First-principles data

BeMgGe$_{2}$P$_{4}$ (space group I-4) by PET-OMAD-S (machine-learned potential) → lowest zone-center optical phonon frequency (negative if imaginary) 109.8 1/cm
Mg2ZrTaN4 (space group Cmmm) by MGGAC → density of states N(E) averaged over approximately E$_{F}$ ± 0.4 eV 0.110 states/eV per atom
Tm5Ni2Tl2 (space group Pbam) by PBE → unit-cell parameter a 7.035 Å, lattice parameter b 13.92 Å, c-axis lattice parameter 4.301 Å
silicon(IV) oxide (SiO$_{2}$) (space group P6$_{3}$22), -0.8% uniaxial strain along [0001] by non-SCC DFTB (tight binding) → strain energy per atom 0.669 meV per atom, σ$_{uniaxial}$ (tensile > 0) -1.802 GPa
Ti3Co2Si3 (space group Cmcm), -2.4% uniaxial strain along [010] by r²SCAN → calculated band gap 0.00 eV
Ti$_{6}$MgS$_{2}$ (space group P-62m) by r²SCAN → calculated band gap 0.00 eV
CaLaAlSn (space group Amm2) by PBEsol → cell volume per atom 29.2 Å3/atom
Ge2S3Te, sheet, +0.8% biaxial strain in its plane by HSE06 → density of states N(E) averaged over approximately E$_{F}$ ± 0.2 eV 0.163 states/eV per atom
C4HN5 (space group P21/c) by r2SCAN+D3(BJ) → m$_{e}$* 2.52 m_e
Sr$_{2}$SnPbO$_{6}$ (space group C2/m) by r²SCAN → cell volume per atom 14.1 Å3/atom
CaFeNiSi$_{2}$ (space group I-4m2), -3% biaxial strain in the (001) plane by PBEsol → density of states N(E) averaged over approximately E$_{F}$ ± 0.2 eV 0.469 states/eV per atom, strain energy per atom 21.63 meV per atom, ⟨σ$_{∥}$⟩ (tension positive) -7.952 GPa
FePbGe (space group Ima2) by MACE-MPA-0 (machine-learned potential) → cell volume per atom 18.6 Å3/atom
V$_{2}$Cu$_{3}$Ni$_{3}$ (space group Pmmm), +3.6% uniaxial strain along [010], other dimensions held by PET-OMat-S (machine-learned potential) (remark: doubtful: it relaxed to a cell whose proportions differ from the given one's by over 8%) → strain energy per atom 9.816 meV per atom, σ$_{uniaxial}$ (tensile > 0) 7.039 GPa
φ-AgIn2 (space group I4/mcm), +1.5% uniaxial strain along [001], other dimensions held by HSE06 (remark: doubtful: the k-mesh, or the interpolation on it, may be too coarse) → strain energy per atom 1.225 meV per atom, σ$_{uniaxial}$ (tensile > 0) 0.923 GPa
Ta$_{2}$Mo$_{5}$ (space group R-3m) by PET-OMat-S (machine-learned potential) → C44 113.2 GPa, VRH Poisson's ratio 0.320, speed of sound (longitudinal, polycrystalline) 5.488 km s⁻¹, transverse acoustic velocity v$_{T}$ in polycrystalline form 2.824 km s⁻¹, elastic Debye temperature θ$_{D}$ 370.6 K
BaMoO4 (space group I41/a), at 16 GPa by HSE06 → calculated band gap 5.60 eV; vs experiment: BaMoO4 (scheelite, I41/a) at ambient pressure: optical gap 4.5 eV (powder, ball-milled 5 h at 500 rpm, crystallite size 24 nm, UV-Vis absorption)
TaCoGa$_{2}$ (space group Cmcm) by PBEsol+DMFT → largest persistent d-electron local moment in the paramagnet 0.127 μ_B, largest equal-time local magnetic moment of any d shell 1.387 μ_B, quasiparticle mass renormalisation 1.170
perfluoromethane (CF$_{4}$) (space group C2/c) by rVV10 → m$_{e}$* 0.67 m_e
bcc elemental iron (space group Im-3m) by SevenNet-l3i5 (machine-learned potential) → speed of sound (longitudinal, polycrystalline) 4.704 km s⁻¹, transverse acoustic velocity v$_{T}$ in polycrystalline form 2.649 km s⁻¹, elastic Debye temperature θ$_{D}$ 388.9 K; vs experiment: longitudinal speed of sound 5950 m/s (298 K, electrolytic iron), transverse speed of sound 3.26 km/s (polycrystal), Debye temperature 467 K (α, bulk)
YAuO$_{2}$ (space group P6$_{3}$/mmc), +3% uniaxial strain along [11-20] by PBEsol → harmonic average of the effective mass of holes over crystal directions 0.746 m_e, strain energy per atom 5.633 meV per atom, σ$_{uniaxial}$ (tensile > 0) 3.856 GPa
Pd$_{2}$CuIn (space group P4/mmm) by r2SCAN+rVV10 → density of states N(E) averaged over approximately E$_{F}$ ± 0.2 eV 0.213 states/eV per atom, average band velocity magnitude at E$_{F}$ 6.796 10⁵ m/s
wurtzite-stannite copper cadmium germanium sulfide, +1.6% uniaxial strain along [001] by PBEsol → cell volume per atom 19.5 Å3/atom; vs experiment: unstrained Cu2CdGeS4 (Pmn21): volume 19.85 Å³/atom (diffraction)
VCo$_{3}$ (space group P6$_{3}$/mmc), -1% biaxial strain in the (10-10) plane by PBEsol → calculated band gap 0.00 eV
BaIrSn (space group P4/nmm) by SOGGA → cell volume per atom 27.0 Å3/atom
FePt6Au (space group P4/mmm) by PBEsol → cell volume per atom 14.9 Å3/atom
C$_{5}$H$_{5}$BO$_{4}$ (space group P2$_{1}$/c), -1.2% biaxial strain in the (001) plane by DD-RSH-CAM → calculated direct band gap 5.298 eV
Ag (space group Fm-3m), -1.5% biaxial strain in the (110) plane by HSE06 (remark: doubtful) → strain energy per atom 0.907 meV per atom
Ti$_{3}$InO (space group Cmcm), at 6 GPa by PET-MAD-S 1.6 (machine-learned potential) → cell volume per atom 14.2 Å3/atom
MoWCu₂Rh₂ (space group #44) by PET-OMat-S (machine-learned potential) (remark: without LO-TO splitting) → highest Γ-point phonon frequency 401 1/cm
Sm$_{2}$CrMoO$_{8}$ (space group I-4m2), +1.5% uniaxial strain along [001] by HSE06 → maximum local spin moment 4.960 μ_B
Al$_{4}$InP$_{2}$Sb$_{3}$ (space group Imm2), -0.75% uniaxial strain along [001] by r²SCAN → calculated band gap 1.04 eV
Sc4AgNi2Hg (space group R-3m) by LDA → density of states N(E) averaged over approximately E$_{F}$ ± 0.2 eV 0.763 states/eV per atom